First-principles data

formula	symmetry	case	expt.	theory	remark	result
Tl2FBr	R-3m	-	-	DD-RSH-CAM	-	calculated minimum direct band gap 3.413 eV
TiSnTaSe6	P3m1	-	-	vdW-DF3-opt2	-	density of states within about 0.2 eV of the Fermi energy 0.358 states/eV per atom
Fe4AlGa3Ge4	I4mm	-	-	SevenNet-l3i5 (machine-learned potential)	-	average volume per atom 14.7 Å³/atom
Ag2PbO2	C2/c	-1.2% biaxial strain in the (010) plane	unstrained Ag2PbO2 (C2/c): volume 17.34 Å³/atom (diffraction)	PBEsol	-	average volume per atom 16.9 Å³/atom
Ti6SiAs	Pm-3	-	-	PBEsol	without LO-TO splitting	ω_max(Γ) 320 cm⁻¹
NbV3Ni8	Immm	-	-	PET-OMat-S (machine-learned potential)	-	K0 196 GPa
ScGa2Cu3O6	C2/m	-	-	r2SCAN	-	mean nearest-neighbour (NN) distance of scandium for a coordination number of 6 2.115 Å; mean nearest-neighbour (NN) distance of gallium for a coordination number of 6 2.000 Å
Sn2GeSi9	P3m1	+2.4% uniaxial strain along [0001]	-	PBEsol	-	average volume per atom 22.6 Å³/atom
Zr4W	I4/m	-	-	HSE06	-	average volume per atom 21.8 Å³/atom
In2AlN2As	P3m1	-	-	PET-OMat-S (machine-learned potential)	without LO-TO splitting	ω_max(Γ) 693 cm⁻¹
rock-salt PbTe	Fm-3m	+0.75% uniaxial strain along [110]	-	GFN1-xTB (tight binding)	-	total energy per atom referenced to zero strain 0.294 meV/atom; uniaxial tensile stress (negative in compression) 0.431 GPa
Heusler FeCo2Ge	Fm-3m	-	-	PBEsol	without LO-TO splitting	ω_max(Γ) 252 cm⁻¹